First-principles data

| crystal | space group | system | measured | theory | remark | computed band gap [eV] |
|---|---|---|---|---|---|---|
| InSnBr3 | C2/m | - | - | DFT-HSE06 | - | 2.53 |
| Na3LiSr2O4 | Cm | - | - | DFT-HSE06 | - | 4.37 |
| CaMg6Sc | P-6m2 | fixed CaMg6Y cell | - | DFT-PBEsol | - | 0.00 |
| Zr3AlCN | P-3m1 | - | - | DFT-HSE06 | - | 0.00 |
| K2AuCoO4 | Pm | - | - | DFT-r2SCAN | - | 1.57 |
| LiInTe2 | P-3m1 | +1.5% [11-20] uniaxial strain | unstrained LiInTe2 (chalcopyrite, I-42d): band gap = 1.46 eV | GW (G0W0@HSE06) | - | 0.92 |
| Sn2O3 | R-3 | +2.4% biaxial strain in the (0001) plane, other dimensions held | - | ωB97X | - | 7.48 |
| AgCu2AsS4 | Pmn21 | - | - | r2SCANh | - | 0.97 |
| Mg4NbVAs6 | Cm | - | - | DFT-r2SCAN | - | 0.00 |
| CdZn3S4 | Amm2 | - | Cd0.25Zn0.75S (alloy, P63mc): band gap = 3.2 eV (film, optical absorption) | HISS | - | 3.48 |
| Ga4Te3Se | P3m1 | under +0.75% shear between [0001] and [11-20] | - | HSE06+D3 | - | 1.10 |
| Ga4BAs5 | R3m | -1% [11-20] uniaxial strain | - | DFT-HSE06 | - | 0.61 |
| Sr2AlO3H | I4mm | - | - | HISS+SOC | - | 6.01 |
| Ga3Al3Sb5As | P3m1 | - | - | rSCAN | - | 0.36 |
| BeCdSn2As4 | I-4 | - | - | HISS+SOC | - | 0.95 |
| BeZn2STe2 | P63mc | - | - | HSE12s | - | 1.54 |
| L12 Pt3Ni | - | - | - | PBEsol+DMFT | - | 0.00 |
| La7Tl | Fm-3m | - | - | LAK | - | 0.00 |
| Au5ZnAl2 | Cmmm | - | - | rMS-RPBEl | - | 0.00 |
| KBaBO3 | C2/m | - | - | DFT-HSE06 | - | 5.13 |
| GeSi3 | P-6m2 | (0001) in-plane biaxial strain of -3%, no out-of-plane cell relaxation | - | SOGGA11-X | - | 2.58 |
| AuBiOS | Cmme | - | - | DFT-HSE06 | doubtful | 0.22 |
| Hf2TiAlC4 | Pmmm | - | - | DFT-r2SCAN | - | 0.00 |
| SrAgSi3 | I4mm | +2.4% biaxial strain parallel to (110) | - | DFT-HSE06 | - | 0.00 |
| high-cristobalite AlPO4 | - | - | AlPO4 (phase not stated): optical gap = 8.1 eV | PBE0-1/3 | - | 8.76 |
| Ge3Se2Te | P21/m | - | - | DFT-HSE06 | - | 0.68 |
| Cd5ZnTe6 | P3m1 | - | - | GLLB-SC | - | 1.27 |
| Zr6GaZn | P-6m2 | - | - | vdW-DF-cx | - | 0.00 |
| Ba2Y2LiAg3 | I4mm | -1.5% uniaxial strain along [001], other dimensions held | - | HISS | - | 0.00 |
| 1T-PtS2 | - | - | band gap = 0.95 eV | HSEsol | - | 1.09 |
| Sr3Sc2O5S | P4/mmm | - | - | B3PW91 | - | 5.06 |
| wurtzite AlAs | - | - | AlAs (phase not stated): band gap = 2.24 eV (4 K) | DFT-HSE06 | - | 2.41 |